DFT results

As measured, Ba4Cu3Ge20 (Pm-3n) has a = 10.676 Å (diffraction). At the vdW-DF3-opt2 level, clathrate-I Ba4Cu3Ge20 shows a lattice parameter along the a axis of 10.709 angstrom.

In the lab, CuV2S4 (Fd-3m) shows a = 9.808 Å (295 K, powder X-ray diffraction). At the optB88-vdW level, CuV2S4 (#227) shows a lattice parameter along the a axis of 9.847 angstrom.

Measurements on YCu (Pm-3m) find a = 3.476 Å (CsCl type, 298 K). According to DFT (PBEsol), YCu (Pm-3m) has a lattice parameter along the a axis of 3.426 angstrom.

Experimentally, Mg2Si (Fm-3m) has a = 6.353 Å (295 K, powder X-ray diffraction). According to DFT (PBEsol), cubic Mg2Si has a lattice parameter along the a axis of 6.324 angstrom.

As measured, YbS (Fm-3m) has a = 5.68 Å. At the HSE06 hybrid DFT level, rock-salt YbS (Fm-3m) shows a lattice parameter along the a axis of 5.708 angstrom.

When NaH (Fm-3m) is measured, a = 4.879 Å (fcc). At the r2SCAN meta-GGA level, NaH (Fm-3m) shows a lattice parameter along the a axis of 4.806 angstrom.

As measured, Cr23C6 (Fm-3m) has a = 10.659 Å (complex fcc). According to vdW-DF3-opt2, Cr23C6 (#225) has a lattice parameter along the a axis of 10.484 angstrom.

When Li2Se (Fm-3m) is measured, a = 6.01 Å (cF12). According to MS2, antifluorite Li2Se has a lattice parameter along the a axis of 5.945 angstrom.

When Ba2HgS5 (Pnma) is measured, a = 12.19, b = 8.677, c = 8.371 Å (293 K, diffraction, on the paper's own axes). According to r2SCAN meta-GGA, Ba2HgS5 (#62) has a lattice parameter along the a axis of 12.289 angstrom, a unit-cell edge length b of 8.761 angstrom and a c-axis length of 8.443 angstrom.

According to MS2, β-Bi2Mo2O9 has a lattice parameter along the a axis of 11.830 angstrom, a unit-cell edge length b of 10.807 angstrom, a c-axis length of 16.777 angstrom and a crystallographic angle β of 134.56 degrees.

Experimentally, UAl3 (Pm-3m) has a = 4.254 Å. According to r²SCAN+rVV10, UAl3 (#221) has a lattice parameter along the a axis of 4.276 angstrom.

In experiments on Bi2O3 (P21/c), a = 5.849, b = 8.164, c = 7.504 Å (alpha, monoclinic, 300 K, synchrotron powder XRD, on the paper's own axes). According to BEEF-vdW, monoclinic Bi2O3 has a lattice parameter along the a axis of 5.981 angstrom, a unit-cell edge length b of 8.400 angstrom, a c-axis length of 7.628 angstrom and a crystallographic angle β of 112.79 degrees.

When MgI2 (P-3m1) is measured, a = 4.14, c = 6.9 Å (CdI2 type). According to revPBE+D3, CdI2-type MgI2 (P-3m1) has a lattice parameter along the a axis of 4.100 angstrom and a c-axis length of 6.749 angstrom.

When GdRh2 (Fd-3m) is measured, a = 7.525 Å (MgCu2 type). According to optB86b-vdW, GdRh2 (#227) has a lattice parameter along the a axis of 7.511 angstrom.

When Sc3CrO6 (R-3) is measured, a = 8.82, c = 10.22 Å. At the r²SCAN+rVV10 level, Sc3CrO6 (R-3) shows a lattice parameter along the a axis of 8.753 angstrom and a c-axis length of 10.184 angstrom.

Experiment gives CaSiN2 (Pbca) a = 5.123, b = 10.207, c = 14.823 Å (150 K, diffraction, on the paper's own axes). At the BEEF-vdW level, CaSiN2 (Pbca) shows a lattice parameter along the a axis of 5.167 angstrom, a unit-cell edge length b of 10.286 angstrom and a c-axis length of 14.857 angstrom.